## Pd3MnFe4 [#123]
hybrid DFT (HSE06) results
remark: doubtful: it includes the strain energy of another functional's geometry
formation energy: -0.21 eV/atom

## LuNbO4 (lutetium niobate) [#141]
DFT-PBEsol results
volume: 13.9 Å³/atom

## C8H12O4 [#2], under 6 GPa pressure
r2SCAN+D3(BJ)-ATM results
volume: 6.6 Å³/atom
lab value: C8H12O4 (P-1) at ambient pressure: volume = 8.54 Å³/atom (298 K, diffraction)

## InTlSe [#12]
DFT (r2SCAN) results
density of states within about 0.2 eV of the Fermi level: 0.154 states/eV per atom

## TlSe-type GaInTe2, (100) plane strained biaxially by -2%
MACE-MPA-0 (machine-learned potential) results
volume: 30.8 Å³/atom

## Mn2TaSc2 [#65]
DFT-PBEsol results
density of states within about 0.2 eV of the Fermi level: 0.931 states/eV per atom
spin polarisation near the Fermi level: -34.50 %
largest spin moment on one atom: 0.678 μB

## YNaRbCsCl6 [#216], (001) plane strained biaxially by -0.8%
DFT-PBEsol results
mean electron effective mass: 1.34 m_e

## SnNiCu2 [#160], under 2.5 GPa pressure
DFT (r2SCAN) results
lattice constant a: 4.219 Å
lattice constant c: 20.69 Å
density: 9.513 g/cm³
mean distance to the nearest neighbour: 2.548 Å
shortest distance from Sn to its first shell of neighbours: 2.537 Å
longest distance from Sn to its first shell of neighbours: 3.049 Å